{"formula": "Sc3InS6", "sg": "I41/amd", "case": "temperature: 300, grain: 50", "xc": "r2SCAN", "max. principal κL (300 K, BTE, r2SCAN) [W/(m·K)]": 6.33, "isotopically pure average lattice thermal conductivity at 300 K (r2SCAN, BTE) [W/(m·K)]": 6.12, "relative weight of four-phonon processes in the scattering of heat-conducting phonons at 300 K (r2SCAN Boltzmann transport) [%]": 5.0, "Λ50 at 300 K (phonon BTE, r2SCAN) [nm]": 129.6, "r2SCAN phonon thermal conductivity in the a direction at 300 K from Boltzmann transport theory [W/(m·K)]": 6.33, "component of the lattice thermal conductivity tensor along b at 300 K (DFT-r2SCAN, BTE) [W/(m·K)]": 6.33}
{"formula": "Be1 K4 P2", "sg": "R3̄m", "xc": "r²SCAN+rVV10", "max. principal κL (300 K, BTE, r2SCAN) [W/(m·K)]": 1.74}
{"formula": "As2 K2 Si1", "sg": "Ibam", "xc": "r2SCAN", "max. principal κL (300 K, BTE, r2SCAN) [W/(m·K)]": 2.80}
{"formula": "Bi1 Ge1 Na1 Te3", "sg": "P3m1", "xc": "r²SCAN+rVV10", "max. principal κL (300 K, BTE, r2SCAN) [W/(m·K)]": 1.00}
{"formula": "P1 Se2", "sg": "P2₁", "xc": "r²SCAN+rVV10", "max. principal κL (300 K, BTE, r2SCAN) [W/(m·K)]": 1.22}
{"formula": "Lu3Au3Sb4", "sg": "I-43d", "xc": "r2SCAN", "max. principal κL (300 K, BTE, r2SCAN) [W/(m·K)]": 0.96}
{"formula": "M'-LuTaO4", "sg": "P2/c", "xc": "r2SCAN", "max. principal κL (300 K, BTE, r2SCAN) [W/(m·K)]": 6.12}
{"formula": "Ag1 Be2 Ga1 Se4", "sg": "I4̄2m", "xc": "r2SCAN", "max. principal κL (300 K, BTE, r2SCAN) [W/(m·K)]": 6.01}
{"formula": "tin disulfide", "sg": "Fd3̄m", "xc": "r2SCAN", "max. principal κL (300 K, BTE, r2SCAN) [W/(m·K)]": 6.53}
{"formula": "Ge1 Te4 Zn2", "sg": "I4̄2m", "xc": "r²SCAN+rVV10", "max. principal κL (300 K, BTE, r2SCAN) [W/(m·K)]": 5.58}
{"formula": "InGeTe3", "sg": "R-3", "case": "temperature: 300", "measured": "thermal conductivity = 0.78 W/(m K) (polycrystal, 295 K, laser flash with Dulong-Petit heat capacity), thermal conductivity = 1.083 W/(m K) (polycrystal, 300 K, less the electrons' part, total conductivity less the Wiedemann-Franz electronic part)", "xc": "r²SCAN+rVV10", "max. principal κL (300 K, BTE, r2SCAN) [W/(m·K)]": 2.28, "relative weight of four-phonon processes in the scattering of heat-conducting phonons at 300 K (r2SCAN Boltzmann transport) [%]": 6.1, "Λ50 at 300 K (phonon BTE, r2SCAN) [nm]": 36.2, "r2SCAN phonon thermal conductivity in the a direction at 300 K from Boltzmann transport theory [W/(m·K)]": 2.28, "component of the lattice thermal conductivity tensor along b at 300 K (DFT-r2SCAN, BTE) [W/(m·K)]": 2.28, "lattice thermal conductivity κL in the c direction at 300 K from the phonon BTE with the r2SCAN functional [W/(m·K)]": 0.71}
{"formula": "Ba6ThO8", "sg": "Fm-3m", "xc": "r2SCAN", "max. principal κL (300 K, BTE, r2SCAN) [W/(m·K)]": 1.58}
{"formula": "lithium strontium germanate", "sg": "I4̄2m", "xc": "r2SCAN", "max. principal κL (300 K, BTE, r2SCAN) [W/(m·K)]": 5.77}
{"formula": "Cd1 Mg1 S1 Se1", "sg": "P3m1", "xc": "r²SCAN+rVV10", "max. principal κL (300 K, BTE, r2SCAN) [W/(m·K)]": 10.08}
{"formula": "olivine-type Mg₂GeS₄", "xc": "r²SCAN+rVV10", "max. principal κL (300 K, BTE, r2SCAN) [W/(m·K)]": 6.27}
{"formula": "Cd1 Mg2 Se3", "sg": "Cc", "xc": "r²SCAN+rVV10", "max. principal κL (300 K, BTE, r2SCAN) [W/(m·K)]": 5.67}